rev-vdW-DF2 run on NOClF4 [I4cm, tetragonal], at a pressure of 1 GPa finished: volume per atom = 13.8 Å^3/atom
DD-r2SCANH run on C3H20Cl2N2O5Pt [P-1, triclinic], at a pressure of 1 GPa finished: computed band gap E_g = 5.64 eV
GGA-PBEsol run on C40 WSi2, uniaxial strain ε = -1.6% along [1-100] finished: volume per atom = 13.2 Å^3/atom; vs experiment: unstrained WSi2 (I4/mmm): volume = 13.48 Å³/atom (diffraction)
AM05 run on Pt2Si [P63/mmc, hexagonal] finished: volume per atom = 14.4 Å^3/atom; vs experiment: Pt2Si (I4/mmm): volume = 15.49 Å³/atom (diffraction)